Calculated properties

* ZrPd5Ag2 (I4/mmm): r2SCAN meta-GGA formation energy -0.48 eV/atom
* K2PbCd2Te4 (C2/m): r2SCAN meta-GGA mean atomic volume 36.0 Å³/atom
* Sn4SSe2Te (P4/mmm): DFT (PBEsol) lowest q = 0 optical phonon frequency ν_opt (minus sign if imaginary) -73.51 cm^-1
* C12H4I4O2S4 (P-1): optPBE-vdW mean atomic volume 17.7 Å³/atom; vs measured: volume = 17.76 Å³/atom (300 K, diffraction)
* Hg2Ge2PAs3 (C2), C2 chemical order, 42% hetero-pairs: DFT (PBEsol) mean atomic volume 24.4 Å³/atom
* CoRu5Sn6 (C2/m), +2.4% biaxial strain in the (001) plane: DFT (PBEsol) unit-cell parameter a 11.13 angstrom, b-axis length 8.838 angstrom, unit-cell parameter c 5.316 angstrom, density ρ 9.167 g/cc, nearest-neighbor distance averaged over all atoms 2.659 angstrom, minimum first-shell coordination distance d_min of Ru 2.622 angstrom
* Cs3Na3Sb2 (P3m1): r2SCAN meta-GGA electron effective mass 0.17 mₑ
* Pt3AgCu4In4 (P3m1): SG4 computed VBM–CBM gap 0.00 eV